Comparing methods with experiment: formation energy

### SbSeI (Pnma)
| source | value | notes |
|---|---|---|
| r2SCAN | -0.363 eV/atom | calculated |
| HSE06 | -0.341 eV/atom | calculated |
| PBE0 | -0.345 eV/atom | calculated |
| BEEF-vdW | -0.329 eV/atom | calculated |
| HSE06, corrected for spin-orbit coupling | -0.328 eV/atom | calculated |
| optB86b-vdW | -0.326 eV/atom | calculated |
| PBEsol | -0.322 eV/atom | calculated |
| LDA | -0.488 eV/atom | calculated |
| experiment | -77.31 kJ/mol, or -0.2671 eV/atom | formation enthalpy, powder, 298 K, electromotive force |
| experiment | -22.3 kcal/mol, or -0.322 eV/atom | formation enthalpy, vapour pressure measurement |

### cubic Yb2O3
| source | value | notes |
|---|---|---|
| r2SCAN | -3.469 eV/atom | calculated |
| experiment | -1816 kJ/mol, or -3.7643 eV/atom | formation enthalpy, 298 K |

### kröhnkite-type Na2Mn(SO4)2·2H2O
| source | value | notes |
|---|---|---|
| r2SCAN+U | -1.7 eV/atom | calculated |
| experiment | -732.7 kcal/mol for Na2Mn(SO4)2(H2O)2, or -1.672 eV/atom | formation enthalpy, 298 K |

### tetrahedrite Cu12Sb4S13
| source | value | notes |
|---|---|---|
| r2SCAN | -0.311 eV/atom | calculated |
| HSE06, corrected for spin-orbit coupling | -0.308 eV/atom | calculated |
| PBE0 | -0.311 eV/atom | calculated |
| LDA | -0.27 eV/atom | calculated |
| rVV10 | -0.262 eV/atom | calculated |
| OFR2 | -0.259 eV/atom | calculated |
| PBEsol | -0.25 eV/atom | calculated |
| PBE | -0.23 eV/atom | calculated |
| experiment | -929.8 kJ/mol, or -0.3323 eV/atom | formation enthalpy, powder, 298 K, EMF with a Cu+ solid electrolyte |
| experiment | -929 kJ/mol, or -0.332 eV per atom | formation enthalpy, at 298 K, by electromotive force measurements |